Simulation summary

r²SCAN run on Li3Cd3Sn (R-3m) finished: volume = 19.3 Å³/atom
r²SCAN run on Sn₁₆AuCa₇O₃₂ (Cm) finished: volume = 15.3 Å³/atom
HSEsol run on TcV₈Zr₃Ca₄O₃₂ (Fmm2) finished: volume = 12.2 Å³/atom
r2SCAN+rVV10 run on GaHg₂LiS₄ (I4̄2m) finished: volume = 22.6 Å³/atom
r2SCAN+rVV10 run on Zr₈ZnN₄ (I4/m) finished: volume = 16.1 Å³/atom
r²SCAN run on Ti₄Bi₂NaKO₁₂ (Amm2) finished: volume = 12.6 Å³/atom
r2SCANh run on Cd₇Mg₉O₁₆ (P1̄), non-spin-polarized finished: volume = 10.9 Å³/atom
r²SCAN run on Cu₂Ni₅Ta (I4/mmm) finished: volume = 11.5 Å³/atom
r²SCAN run on VZr₅Ba₂₄O₃₆ (P1̄) finished: volume = 18.2 Å³/atom
PBEsol run on Ti8ON3 (C2/m) finished: volume = 12.0 Å³/atom
HSE06 run on La7ScTa8O8N16 (P1) finished: volume = 13.1 Å³/atom
r²SCAN run on delafossite AlAuO₂ (R3̄m) finished: volume = 11.1 Å³/atom
r²SCAN run on ZrSi2-type hafnium digermanide finished: volume = 17.8 Å³/atom; vs lab value: volume 18.03 Å³/atom (diffraction)
r²SCAN run on M'-lutetium tantalate (P2/c) finished: volume = 11.9 Å³/atom; vs lab value: volume 11.92 Å³/atom (diffraction)
r²SCAN run on FeHf₃N (Cmcm) finished: volume = 15.6 Å³/atom
r²SCAN run on Mn₃Ta (P3m1) finished: volume = 14.0 Å³/atom
r2SCAN+rVV10 run on NbNaSe₂ (P6₃/mmc) finished: volume = 20.1 Å³/atom; vs lab value: volume 20.10 Å³/atom (diffraction)
r²SCAN run on Pd₁₂Mn₃Nb (P4/mmm) finished: volume = 15.0 Å³/atom
r²SCAN run on Al₇BiGd₈O₂₄ (P1̄) finished: volume = 11.1 Å³/atom
r²SCAN run on W₂Nb₅ (I4/mmm) finished: volume = 17.3 Å³/atom
optB86b-vdW run on NaZr3Te6 (P-31m) finished: volume = 31.4 Å³/atom
PBEsol run on α-hafnium finished: volume = 21.6 Å³/atom; vs lab value: volume 22.38 Å³/atom (diffraction)
r²SCAN run on MgKAs (P4/nmm) finished: volume = 26.8 Å³/atom
r2SCAN+rVV10 run on PdNb₂Te₆ (C2/m) finished: volume = 26.5 Å³/atom
r²SCAN run on HgNiHo (Cmcm) finished: volume = 19.7 Å³/atom
r²SCAN run on CdZn3Se4 (I-42m) finished: volume = 24.1 Å³/atom
r2SCANh run on Cd₁₆HgMg₇S₂₄ (Pm) finished: volume = 24.5 Å³/atom
rev-vdW-DF2 run on Sn₃TeS₂ (P3̄m1) finished: volume = 26.9 Å³/atom
r²SCAN run on MgAg₂SiS₄ (Pc) finished: volume = 21.7 Å³/atom
r²SCAN run on Ti₂₄SiC₉PN₆S (Cm), non-spin-polarized finished: volume = 12.2 Å³/atom
r²SCAN run on SmScO3 (Pnma) finished: volume = 12.7 Å³/atom; vs lab value: volume 12.70 Å³/atom (diffraction)
r²SCAN run on FeAl₃ (iron trialuminide) (P4₂/mnm) finished: volume = 15.2 Å³/atom